Computed values

| Formula | Space group | Case | Functional | Electronic permittivity | measured |
|---|---|---|---|---|---|
| praseodymium aluminate | R-3c, rhombohedral | - | RPBE | 4.60 | - |
| wurtzite aluminum nitride | P6_3mc, hexagonal | - | HSE06+D3 | 4.11 | electronic permittivity = 4.6 |
| B3 aluminum arsenide | - | - | r2SCAN+D3 | 8.16 | electronic permittivity = 8.16 |
| rock-salt LiBr | Fm-3m | on the r2SCAN+D4 structure | DFT-r2SCAN | 3.24 | electronic permittivity = 3.16 (NaCl structure, 290 K) |
| wolframite-type magnesium molybdate | - | - | DFT-PBE | 4.76 | - |
| cubic scandia | - | - | DFT-PBE | 4.60 | electronic permittivity = 3.96 (square of refractive index) |
| aeschynite-type calcium metatantalate | - | - | DFT-r2SCAN | 4.56 | - |
| KI | Fm-3m | on the r2SCAN+rVV10 structure | r2SCAN+rVV10 with independent particles and r2SCAN+rVV10's gap | 3.08 | electronic permittivity = 2.68 (low temperature) |
| nickel orthoborate | Pnnm, orthorhombic | - | RPBE | 6.01 | - |
| tremolite (Ca2Mg5Si8O22(OH)2) | - | - | revPBE | 2.70 | - |
| double perovskite Ca2AlTaO6 | - | - | r2SCAN+D3 | 4.00 | - |
| perovskite BaZrS3 | Pnma | - | BLYP | 8.97 | - |